First-principles data

DFT-PBEsol predicts that Fr3ScF6 (space group I4/m) (fixed Fr3LuF6 cell) has a calculated band gap Eg of 5.50 eV.

DFT-HSE06 gives MgZnSe2 (space group Pmc2_1) a calculated band gap Eg of 2.94 eV.

rMS-RPBEl gives Mn3Pt (space group Pm-3m) a calculated band gap Eg of 0.00 eV. As measured, Mn3Pt (cubic L1_2, Pm-3m) has a band gap of 0 eV (metallic, no gap).

DFT-PBEsol predicts that Ga2O3 (space group Pnma) has a calculated band gap Eg of 1.53 eV. Measurements on Ga2O3 (C2/m) find a band gap of 4.8 eV.